Computed values

Within DFT-r2SCAN, hexagonal Sc2Zr6Ga3C4Cl (#187) is found to have a G of 88 GPa and an elastic modulus (E) of 214 GPa. Experiment gives PbS (rock-salt, Fm-3m) a formation enthalpy of -98 kJ/mol. triclinic PbS (#2) was studied in r2SCAN+rVV10, where its ΔE_f equals -0.63 eV per atom. Within band alignment in G0W0 (on r2SCAN's bands), a (101) slab of orthorhombic NbVO5 (#62) is found to have an IP (G0W0) of 9.61 eV and a depth of the G0W0 conduction band minimum below the vacuum level at the most stable surface of 5.55 eV. CsTi3O5 (Cmcm) was studied in DFT-r2SCAN, where its density ρ equals 4.79 g/cm3, its decomposition energy ΔE_d (compound minus competing phases) equals 89 meV atom⁻¹, its cohesive energy (E_coh) equals 6.08 eV per atom and its electronic density of states at the Fermi level N(E_F) equals 0.30 per eV per atom. Within DFT-r2SCAN, the (010) surface of Pd5B (P21/c) (remark: on (010), C next to Pd, O to B and Pd) is found to have a final-state energy for CO2 dissociation onto adjacent sites (r2SCAN) of -0.65 eV. cubic Ti3Co4Be7Si (#225) was studied in DFT-r2SCAN, where its volume equals 10.4 Å³/atom. Within DFT-r2SCAN, a (113) slab of orthorhombic Ti3AlSi5 (#63) is found to have a surface energy per unit area of 1.80 J/m². When ZrSi (Cmcm) is measured, the volume is 17.49 Å³/atom (diffraction). ZrSi (P213) was studied in DFT-r2SCAN, where its volume equals 18.8 Å³/atom. hexagonal Cu3Sb (#194) was studied in DFT-r2SCAN, where its bulk modulus K equals 110 GPa. Sc2Mg2Zr4Nb2Al9 (P-6m2) was studied in DFT-r2SCAN, where its average energy of a set of vacancies equals 1.69 eV. Within r2SCAN+U, monoclinic La8Ni3CoO16 (#12) (remark: the magnetic order is undecided) is found to have a maximum local magnetic moment of 2.47 Bohr magnetons, a magnetisation μ_0M of 0.03 T and an E(lowest non-FM order) − E(FM) of -110 meV per magnetic atom. A (001) slab of monoclinic Sc3TeS (#11) was studied in DFT-r2SCAN, where its surface energy per unit area equals 0.94 J/m². Within DFT-r2SCAN, hexagonal Ti2CoAl3 (#194) is found to have a G of 100 GPa and an elastic modulus (E) of 241 GPa. Within r2SCAN+U+rVV10, monoclinic Co2O3 (#12) is found to have a G of 45 GPa and an elastic modulus (E) of 116 GPa. Within DFT-r2SCAN, the (10-14) surface of ZrNbC2 (P63/mmc) is found to have a work function Φ of 3.52 eV. Within DFT-r2SCAN, Co4Ge3As (Pmn21) is found to have a density ρ of 8.42 g/cm3, a decomposition energy ΔE_d (compound minus competing phases) of 19 meV atom⁻¹, a cohesive energy (E_coh) of 4.29 eV per atom and an electronic density of states at the Fermi level N(E_F) of 0.19 per eV per atom. Within DFT-HSE06, orthorhombic Mn3MoN4 (#31) is found to have a computed VBM–CBM gap of 2.60 eV. Within r2SCAN+rVV10, hexagonal SrNiO3 is found to have a ΔE_f of -2.00 eV per atom. Cu24Al7Sn (Fm-3m) was studied in DFT-r2SCAN, where its volume equals 12.3 Å³/atom. A (001) slab of α-ZnP2 was studied in HSE06, as a correction to r2SCAN+rVV10, where its HSE06 depth of the valence band maximum below the vacuum level equals 5.32 eV and its EA (HSE06) equals 3.19 eV. Within DFT-r2SCAN, Ru2O5 (C2/c) is found to have a computed VBM–CBM gap of 0.00 eV. Within DFT-r2SCAN, tetragonal CaGa4 (#139) is found to have a density ρ of 5.34 g/cm3, a decomposition energy ΔE_d (compound minus competing phases) of -25 meV atom⁻¹, a cohesive energy (E_coh) of 3.11 eV per atom and an electronic density of states at the Fermi level N(E_F) of 0.15 per eV per atom. Within DFT-r2SCAN, hexagonal Ti2W2C3N (#194) is found to have a volume of 10.0 Å³/atom. Within r2SCAN+rVV10, the (01-11) surface of BaMg2Bi2 (P-3m1) is found to have a surface energy per unit area of 0.46 J/m².